When calcite-type FeBO$_3$ (ferromagnetic configuration) is calculated with r²SCAN, the formation energy per atom is -2.10 eV/atom.
We ran r²SCAN on trigonal WTa$_3$Se$_6$Te$_2$ (#156) (remark: doubtful: it includes the strain energy of another functional's geometry) and found that its formation energy per atom is -0.66 eV/atom.
When orthorhombic ordered W$_{0.5}$Mo$_{0.5}$ (#65) is calculated with PET-OMat-S (machine-learned potential), the formation energy per atom is -0.01 eV/atom.
When orthorhombic NbWSe$_4$ (#65) is calculated with rSCAN (remark: doubtful: it includes the strain energy of another functional's geometry), the formation energy per atom is -0.43 eV/atom.
We ran r²SCAN on trigonal NiZnInSb (#156) (remark: doubtful: it includes the strain energy of another functional's geometry) and found that its formation energy per atom is -0.16 eV/atom.
We ran SevenNet-0 (machine-learned potential) on orthorhombic Ag$_2$NiSn (#25) and found that its formation energy per atom is 0.04 eV/atom.
When moissanite-6H (SiC) is calculated with PBE (remark: doubtful: it includes the strain energy of another functional's geometry), the formation energy per atom is -0.27 eV/atom. As measured, it has a formation enthalpy of -65.2 kJ/mol, or -0.338 eV/atom (6H, 298 K).
When tetragonal K$_3$Br$_2$I (#139) is calculated with PBE (remark: doubtful: it includes the strain energy of another functional's geometry), the formation energy per atom is -1.75 eV/atom.
When trigonal Au$_4$NiAgSn$_6$ (#156) is calculated with PBE (remark: doubtful: it includes the strain energy of another functional's geometry), the formation energy per atom is -0.10 eV/atom.
When cubic PdRh$_2$O$_4$ (#227) is calculated with r²SCAN (remark: doubtful: it includes the strain energy of another functional's geometry), the formation energy per atom is -0.56 eV/atom.
We ran revPBE on rock-salt ScBi and found that its formation energy per atom is -0.67 eV/atom.
When hexagonal Dy$_3$NiGaS$_7$ (#173) is calculated with PBE, the formation energy per atom is -1.76 eV/atom.
We ran LDA on trigonal ordered Mg$_{0.5}$Zn$_{0.5}$S$_{0.75}$Se$_{0.25}$ (#156) (remark: doubtful: it includes the strain energy of another functional's geometry) and found that its formation energy per atom is -1.12 eV/atom.
We ran r²SCAN+D3(BJ) on CdI2-type MgI$_2$ and found that its formation energy per atom is -1.47 eV/atom. Experimentally, it has a formation enthalpy of -87.5 kcal/mol (298 K).
When zinc-blende GaN (F-43m) is calculated with PET-MAD-S 1.6 (machine-learned potential), the formation energy per atom is -0.67 eV/atom. Measurements on GaN (P63mc) find a formation enthalpy of -100 kJ/mol.
When Nb3WO8 (Cmmm) is calculated with r²SCAN, the formation energy per atom is -2.60 eV/atom.
When La2TiScO6 (P4/mmm) is calculated with LDA, the formation energy per atom is -3.69 eV/atom.
When D019 Ti$_3$Sn (#194) is calculated with PBEsol, the formation energy per atom is -0.35 eV/atom.
We ran LDA on ZrTi4N5 (R-3m) (remark: doubtful: it includes the strain energy of another functional's geometry) and found that its formation energy per atom is -2.14 eV/atom.
We ran PW91 on orthorhombic Hf$_3$Si$_3$As$_8$ (#44) (remark: doubtful: it includes the strain energy of another functional's geometry) and found that its formation energy per atom is -0.19 eV/atom.
We ran SevenNet-l3i5 (machine-learned potential) on trigonal Mg$_6$S$_5$Te (#156) and found that its formation energy per atom is -1.30 eV/atom.
When orthorhombic MnTaC$_2$ (#38) is calculated with r²SCAN (remark: doubtful: it includes the strain energy of another functional's geometry), the formation energy per atom is 0.56 eV/atom.
We ran PBE+U on orthorhombic Cs$_2$VO$_3$ (#63) and found that its formation energy per atom is -2.21 eV/atom.
When monoclinic TaWS$_2$Se$_2$ (#6) is calculated with PBE (remark: doubtful: it includes the strain energy of another functional's geometry), the formation energy per atom is -0.77 eV/atom.
We ran SCAN on TaNb2P3 (Immm) (remark: doubtful: it includes the strain energy of another functional's geometry) and found that its formation energy per atom is -0.56 eV/atom.
When trigonal In$_2$AuP$_3$ (#156) is calculated with PBE (remark: doubtful: it includes the strain energy of another functional's geometry), the formation energy per atom is -0.01 eV/atom.
We ran PBE on tetragonal GeSb$_2$Te$_4$ (#119) and found that its formation energy per atom is -0.01 eV/atom. Experiment gives GeSb2Te4 (layered tetradymite-like, R-3m) a formation enthalpy of -79.14 kJ/mol (298 K, silver-saturated, extrapolated from 455-505 K, EMF of galvanic cells).
When Al2PAs (R3m) is calculated with SCAN (remark: doubtful: it includes the strain energy of another functional's geometry), the formation energy per atom is -0.67 eV/atom.
When rhombohedral CuInSSe (#160) is calculated with LDA (remark: doubtful: it includes the strain energy of another functional's geometry), the formation energy per atom is -0.35 eV/atom.
We ran MACE-MPA-0 (machine-learned potential) on MgSnO3 (Pca21) and found that its formation energy per atom is -2.17 eV/atom.
When rhombohedral ordered Ga$_{0.5}$Sc$_{0.25}$In$_{0.25}$N (#160) is calculated with PET-MAD-S 1.6+D3(BJ) (machine-learned potential), the formation energy per atom is -0.68 eV/atom.
When InGa3N4 (P-6m2) is calculated with LDA (remark: doubtful: it includes the strain energy of another functional's geometry), the formation energy per atom is -0.29 eV/atom.